Crystal & Space group & Theory & Remark & Result & experiment \\
\hline
CdB₂O₄ & C2 & r2SCAN & - & E_form -2.22 eV atom⁻¹ & - \\
Mn₇Be₄Si₁₀ & I4/mmm & PBEsol & the magnetic order is undecided & net magnetization 0.05 Bohr magnetons per atom & - \\
Na₃CoH₆ & P2₁/c & PBE & - & volume 10.1 Å3/atom & - \\
Na2PbO3 & Immm & HSE06 & - & computed energy gap 1.54 eV & - \\
Cs₂CaCl₄ & I4/mmm & HSEsol & - & computed energy gap 6.42 eV & - \\
Rb2SiF6 & P-3m1 & HSE06 & - & E_form -3.28 eV atom⁻¹ & Rb2SiF6 (Fm-3m): formation enthalpy -2912 kJ/mol (298.15 K, National Bureau of Standards evaluated thermochemical data) \\
TlPF6 & R-3 & r2SCAN & - & volume 14.4 Å3/atom & TlPF6 (Pa-3): volume 15.64 Å³/atom (diffraction) \\
HgCoMn2Se4 & Pmn21 & r2SCAN & - & computed energy gap 0.94 eV & - \\
TiSi₂O₆ & C2/c & r2SCANh & - & computed minimum vertical gap between the valence and conduction bands 5.73 eV; theoretical density 2.65 g/cm3 & - \\
SrP & P6̄2m & HSE06 & - & computed minimum vertical gap between the valence and conduction bands 1.84 eV & - \\
V₆NiSb & Pm3̄ & r2SCAN & - & theoretical density 7.31 g/cm3; energy above the lowest-energy combination of other phases 99 meV per atom; atomisation energy per atom 4.53 eV atom⁻¹; N(EF) 0.81 per eV per atom & - \\
LiV₂F₆ & P3̄1c & r2SCAN & - & E_form -3.22 eV atom⁻¹ & - \\
TlBiCd3Te5 & R3m & r2SCAN+rVV10 & - & net magnetization 0.00 Bohr magnetons per atom & - \\
Ba3Zr2O5(O2)2 & Cmce & r2SCAN+rVV10 & - & volume 14.6 Å3/atom & - \\
PbAlO₃ & R3 & r2SCAN & - & theoretical density 8.45 g/cm3; energy above the lowest-energy combination of other phases 154 meV per atom; atomisation energy per atom 5.04 eV atom⁻¹ & - \\
LiAlS₂ & Ibam & PBE & - & volume 23.4 Å3/atom & - \\
LiYZrO₄ & Pca2₁ & r2SCAN & - & net magnetization 0.00 Bohr magnetons per atom & - \\
CoTcCl₅ & C2/m & r2SCAN+U+rVV10 & - & site magnetic moment (max.) 2.64 Bohr magnetons; magnetization 0.00 T; energy gain of the FM state over the most stable alternative spin configuration -13 meV per magnetic atom & - \\
Li₃Mn₂ZnP₃ & Imm2 & r2SCAN+rVV10 & - & site magnetic moment (max.) 3.78 Bohr magnetons; magnetization 0.00 T; energy gain of the FM state over the most stable alternative spin configuration -535 meV per magnetic atom & - \\
CaIr4ZnB4 & F222 & r2SCAN & - & E_form -0.46 eV atom⁻¹ & - \\
TcNiSi & Pnma & r2SCAN & - & energy above the lowest-energy combination of other phases 35 meV per atom; N(EF) 0.60 per eV per atom & - \\
anti-Ruddlesden–Popper Ba₄As₂O & I4/mmm & HSE06 & - & volume 32.9 Å3/atom & - \\
ZrGeSi & I4₁/amd & r2SCAN & - & theoretical density 6.07 g/cm3; energy above the lowest-energy combination of other phases 9 meV per atom; atomisation energy per atom 5.39 eV atom⁻¹; N(EF) 0.20 per eV per atom & - \\
CuCr₃VS₆ & R3 & r2SCAN & - & site magnetic moment (max.) 2.76 Bohr magnetons; magnetization 0.00 T; energy gain of the FM state over the most stable alternative spin configuration -124 meV per magnetic atom & - \\